Simulation summary

At the DFT-PBEsol level, AuNi (space group P4/nmm) (remark: without LO-TO splitting) shows a highest zone-center phonon frequency of 241 cm-1.

In the lab, CuGaO2 (rhombohedral delafossite, R-3m) at ambient pressure shows a highest zone-centre phonon of 729 cm⁻¹ (Raman spectroscopy). According to DFT-r2SCAN, delafossite copper gallium oxide (space group R-3m) (pressurized to 5 GPa) (remark: without LO-TO splitting) has a highest zone-center phonon frequency of 750 cm-1.

At the DFT-PBEsol level, Al2CuBa (space group R-3m) (remark: without LO-TO splitting) shows a highest zone-center phonon frequency of 318 cm-1.

Experiment gives HfS2 (P-3m1) a highest zone-centre phonon of 336 cm⁻¹ (single crystal, Raman scattering). According to r2SCAN+D3(BJ), 1T-HfS2 (space group P-3m1) (remark: without LO-TO splitting) has a highest zone-center phonon frequency of 339 cm-1.